Computed values

rev-vdW-DF2 gives ordered Si3.5Ge0.5C3 in R3m, No. 160 (at p = 2 GPa) a density of states N(E) averaged over approximately E_F ± 0.4 eV of 0.128 states/eV per atom. DFT-PBE predicts that Ni3Co4Mn in P-4m2, No. 115 has a computed VBM–CBM gap of 0.0 eV. HSE06@PBE predicts that InBN2 in Pmma has a computed direct gap E_g,dir of 1.292 eV. DFT-PBE gives Al2CoTi in R-3m, No. 166 an average volume per atom of 15 Å^3/atom. PBE+D3(BJ) gives Pd3Y2AlI2 in I-4m2 a density of states N(E) averaged over approximately E_F ± 0.2 eV of 0.404 states/eV per atom. PBE+D3 predicts that lithium niobate-type ZnGeO3 (ε_biax = -2% in the (0001) plane) has an average volume per atom of 10 Å^3/atom. DFT-PBEsol gives Al2NiCo in P2/m, No. 10 (ε_biax = -0.75% in the (010) plane) a first-shell Al bond distance (max.) of 2.712 angstrom and an out-of-plane strain normal to (010) of 0.645 %. RPBE predicts that ordered Zr0.5Ti0.5S2 in P-4m2, No. 115 (at p = 4 GPa) has an average volume per atom of 19 Å^3/atom. hybrid DFT (HSE06) predicts that HfSi3O8 in C2 has a computed VBM–CBM gap of 6.8 eV. PET-OMAD-S (machine-learned potential) gives TaNbO5 in Pmm2 (-1% uniaxial strain along [001]) an average volume per atom of 14 Å^3/atom. EAM (force field) gives Cu3Co5 in P-6m2, No. 187 (ε_biax = -1.2% in the (0001) plane) an energy relative to the unstrained structure of 3.453 meV per atom and an average in-plane stress (tensile positive) of -4.191 GPa. PET-MAD-S 1.6 (machine-learned potential) predicts that hcp Li in P63/mmc, No. 194 (uniaxial ε_[11-20] = +2%, ε_⊥ = 0) has a lowest ω_opt(Γ) (< 0 if imaginary) of 128.7 1/cm. PBE+D3 predicts that zinc-blende GaSb (under uniaxial strain of +0.8% in the [001] direction) (remark: without LO-TO splitting) has an ω_max(Γ) of 214 1/cm. In the lab, GaSb (F-43m) shows a highest zone-centre phonon of 226 cm⁻¹ (by Raman scattering, on a bulk sample). DFT-PBE predicts that willemite-II Si3N4 (-1.5% biaxial (111) strain at constant perpendicular cell length) has an energy relative to the unstrained structure of 9.347 meV per atom and an average in-plane stress (tensile positive) of -10.25 GPa. rVV10 gives ReWSe4 in P-6m2, No. 187 (at p = 1 GPa) an average volume per atom of 21 Å^3/atom. r2SCAN+D3(BJ) predicts that ordered Mg0.5Zn0.5O in P-6m2, No. 187 (ε_biax = -2.25% in the (10-10) plane) has a reciprocal of the direction-averaged inverse hole effective mass of 1.009 m₀, an energy relative to the unstrained structure of 6.716 meV per atom and an average in-plane stress (tensile positive) of -4.186 GPa.